Calculations on ZrCs2ClBr5 (I4mm) with OFR2 (remark: doubtful) yield an electron band mass of 1.60 m_e. Experiment gives CoMn2Ge (F-43m) at ambient pressure a saturation moment per atom of 0.7475 μB (polycrystal, 5 K, SQUID). With PBEsol+SOC, we obtain for CoMn2Ge (F-43m) (under an applied pressure of 16 GPa) a magnetization M of 0.7 μ_B/atom. With r²SCAN, we obtain for YTaN2O (Pmc21) (at 5 GPa) a volume of 13 A^3/atom. Calculations on Ag2LiRbSe2 (C2/m) with GGA-PBEsol yield a bulk modulus of 11 GPa. Calculations on InGdS2 (R-3m) with GGA-PBEsol yield a density of 5.584 g cm⁻³, an average nearest-neighbour interatomic distance of 2.846 Å, a unit cell dimension a of 3.961 Å, a cell parameter along the c axis of 22.07 Å and an average nearest-neighbor distance at the 6-coordinate In site of 3.144 Å. Calculations on Cs2InI5 (P4/mmm) with PET-OMat-S (machine-learned potential) yield a c44 of 0.90 GPa, a Poisson's ratio ν_H in the Hill approximation of 0.343, a longitudinal wave speed c_L in a polycrystal of 1.622 km s⁻¹, a transverse acoustic velocity v_T in polycrystalline form of 0.793 km s⁻¹ and a θ_D^el of 70.03 K. With rev-vdW-DF2, we obtain for NbVO5 (P4/nmm) (under uniaxial strain of +1.5% in the [100] direction, other dimensions fixed) a calculated minimum direct band gap of 1.269 eV. Calculations on Al4GaCu5 (P4/mmm) with LAK yield a calculated band-gap energy of 0.0 eV. Calculations on ZnCd4S5 (I-4m2) with rSCAN (remark: doubtful: it includes the strain energy of another functional's geometry) yield a formation energy per atom of -0.8 eV atom⁻¹. With SCAN+rVV10, we obtain for SnAl2MgO6 (P-3m1) (under an applied pressure of 1.5 GPa) a photon energy at which the absorption coefficient reaches 10 μm⁻¹ of 5.389 eV, a 589 nm reflectivity of 8.894 %, a n at 589 nm of 1.842, a k at 589 nm of 0.103, a n at 193 nm of 1.983 and a k at 193 nm of 0.313. With MACE-MPA-0 (machine-learned potential), we obtain for ZrSiC2 (Pmm2) (remark: without LO-TO splitting) a highest-frequency Γ mode without LO–TO splitting of 819 1/cm. With SevenNet-0 (machine-learned potential), we obtain for BiPbPO6 (P312) a softest optical mode frequency at q = 0 (negative if unstable) of 66.94 1/cm. With r²SCAN, we obtain for W3Ta5 (Im-3m) a formation energy per atom of -0.1 eV atom⁻¹. With GW (G₀W₀@PBE), we obtain for Li3N (P6/mmm) a calculated minimum direct band gap of 1.991 eV. Calculations on CdBa2O3 (Pnma) with BLYP yield a softest optical mode frequency at q = 0 (negative if unstable) of 42.72 1/cm. With PET-MAD-S 1.6 (machine-learned potential), we obtain for Pb5SSe4 (C2/m) a bulk modulus of 49 GPa. Calculations on AlAg (Pm-3m) (fixed AgIn cell) with GGA-PBEsol yield a mean density of states in a window of roughly ±0.2 eV centred on E_F of 0.453 states/eV per atom and an avg. Fermi velocity v_F of 10.18 10⁵ m/s. With HSE, we obtain for TiVMo2N2 (Amm2) a formation energy per atom of -0.7 eV atom⁻¹. Calculations on AuLaZn2Te4 (P2/m) (under an applied pressure of 4 GPa) with PET-OMat-S (machine-learned potential) (remark: doubtful: the cells may differ in a second way, such as a distortion that only some of them made, so their differences needn't come from the stated change) yield a volume of 26 A^3/atom. Calculations on TiPb2O4 (I4/mmm) with HSE yield a calculated minimum direct band gap of 2.695 eV and a harmonic average of the effective mass of holes over crystal directions of 0.408 m_e. With r²SCAN, we obtain for Hf4TeSe3 (C2) (under biaxial strain of -0.8% in the (010) plane) a calculated band-gap energy of 0.0 eV. Calculations on RbNa2AsF6 (Fm-3m) with MS-PBEl yield a calculated band-gap energy of 3.2 eV. With r²SCAN, we obtain for InCo2Ir2Hf2Si (P-4m2) a density of 13.57 g cm⁻³, an average nearest-neighbour interatomic distance of 2.672 Å, a unit cell dimension a of 4.584 Å, a cell parameter along the c axis of 5.835 Å and an average nearest-neighbor distance at the 14-coordinate Si site of 2.874 Å. With GGA-PBEsol, we obtain for Al7Ni3Pt2Co2 (P4/mmm) (under biaxial strain of +1% in the (001) plane) a unit cell dimension a of 2.880 Å, a cell parameter along the c axis of 20.88 Å, a density of 8.370 g cm⁻³, an average nearest-neighbour interatomic distance of 2.496 Å, a shortest Co–X distance (X in the first shell) of 2.456 Å and a largest Co–ligand distance in the first coordination shell of 2.479 Å.